Simulation summary

Y2CoSn3 (Cm) was studied in DFT-r2SCAN, where its V/N equals 23.2 Å³/atom.

Within r²SCAN+rVV10, Hf3RuN4 (No. 65) is found to have a V/N of 11.3 Å³/atom.

MoCu4 (No. 139) was studied in PET-MAD-S 1.6 (machine-learned potential), where its V/N equals 12.4 Å³/atom.

Si3C (No. 12) (+0.75% (001) biaxial strain) was studied in Tersoff (force field), where its V/N equals 14.6 Å³/atom.

Within DFT-r2SCAN, A15 Cr3Ge (-4.5% (111) biaxial strain) is found to have a V/N of 11.1 Å³/atom.

Within PET-OMat-S (machine-learned potential), Ca4NPTe (No. 63) is found to have a V/N of 24.5 Å³/atom.

TaWS2Se2 (No. 156) (+2% (0001) biaxial strain) was studied in HSE06+D3(BJ), where its V/N equals 19.3 Å³/atom.

Within TM, LiRh2Si (Immm) is found to have a V/N of 11.8 Å³/atom.

In experiments on CdTe (F-43m), the volume is 34.01 Å³/atom (diffraction). Within DFT-r2SCAN, cubic cadmium telluride is found to have a V/N of 35.2 Å³/atom.

Within rev-vdW-DF2, SrLi2GeS2Se2 (No. 5) (+2% (001) biaxial strain) is found to have a V/N of 23.3 Å³/atom.

Within DFT-PBEsol, MgTl2SiTe4 (No. 121) ([100] axis strained uniaxially by +1.5%) is found to have a V/N of 30.3 Å³/atom.

Within optB88-vdW, Y2Pt3Si (No. 166) is found to have a V/N of 18.3 Å³/atom.

Within DFT-PBEsol, CsKRb2Te2 (No. 164) is found to have a V/N of 41.4 Å³/atom.

Within DFT-r2SCAN, CsCdAs (No. 129) is found to have a V/N of 32.0 Å³/atom.

Hf2TaWC4 (No. 139) was studied in DFT-PBEsol, where its V/N equals 11.3 Å³/atom.

As measured, CaMgSi (Pnma) has a volume of 22.68 Å³/atom (100 K, diffraction). CaMgSi (F-43m) was studied in HSE12s, where its V/N equals 25.5 Å³/atom.